Zn3CdS2Se2 [R3m], +2.4% biaxial strain in the (11-20) plane, other dimensions held
functional: r²SCAN
remark: without LO-TO splitting
highest Γ-point phonon frequency: 312 cm⁻¹

KLaHf2S6 [P4/mmm]
functional: MACE-MPA-0 (machine-learned potential)
remark: without LO-TO splitting
highest Γ-point phonon frequency: 412 cm⁻¹

NbTiO4 [Pmma]
functional: MACE-MPA-0 (machine-learned potential)
remark: without LO-TO splitting
highest Γ-point phonon frequency: 643 cm⁻¹

ordered Sn0.5Si0.5C [P-4m2], -1.5% biaxial strain in the (110) plane
functional: PBEsol
remark: without LO-TO splitting
highest Γ-point phonon frequency: 719 cm⁻¹

NbCrC2 [P-6m2]
functional: PBE
remark: without LO-TO splitting
highest Γ-point phonon frequency: 661 cm⁻¹

HfZr3C2N2 [Pmm2]
functional: PET-OMat-S (machine-learned potential)
remark: without LO-TO splitting
highest Γ-point phonon frequency: 582 cm⁻¹

NaAuH2O2 [Pm]
functional: SevenNet-l3i5 (machine-learned potential)
remark: doubtful: it relaxed to a cell whose proportions differ from the given one's by over 8%; without LO-TO splitting
highest Γ-point phonon frequency: 3673 cm⁻¹

h-BN-type MgO
functional: PBEsol
remark: without LO-TO splitting
highest Γ-point phonon frequency: 532 cm⁻¹
measured: MgO (rocksalt, Fm-3m): highest zone-centre phonon = 401 cm⁻¹ (powder, IR absorption)

CuPt-ordered InP0.5As0.5, +2% biaxial strain in the (0001) plane, other dimensions held
functional: MACE-MPA-0 (machine-learned potential)
remark: without LO-TO splitting
highest Γ-point phonon frequency: 279 cm⁻¹

ZrTe2, isolated sheet, +1.5% biaxial strain in its plane
functional: PET-OMAD-S (machine-learned potential)
remark: without LO-TO splitting
highest Γ-point phonon frequency: 218 cm⁻¹

AlIn2YO6 [R3], on the lattice of ScIn2AlO6
functional: PBEsol
remark: without LO-TO splitting
highest Γ-point phonon frequency: 689 cm⁻¹

γ-VH2 [Fm-3m]
functional: PBE
remark: without LO-TO splitting
highest Γ-point phonon frequency: 1352 cm⁻¹

MgZnO2 [P4/mmm]
functional: PET-OMAD-S (machine-learned potential)
remark: without LO-TO splitting
highest Γ-point phonon frequency: 505 cm⁻¹

RuO2 [P4_2/mnm], at 6 GPa
functional: GFN1-xTB (tight binding)
remark: without LO-TO splitting
highest Γ-point phonon frequency: 573 cm⁻¹
measured: RuO2 (rutile, P42/mnm) at ambient pressure: highest zone-centre phonon = 716 cm⁻¹ (single crystal, B2g, highest of Raman-active modes only, Raman scattering)

cubic SnSrO3 [Pm-3m]
functional: PET-MAD-S 1.6 (machine-learned potential)
remark: without LO-TO splitting
highest Γ-point phonon frequency: 699 cm⁻¹

wurtzite CdSe [P63mc]
functional: PBE
remark: without LO-TO splitting
highest Γ-point phonon frequency: 174 cm⁻¹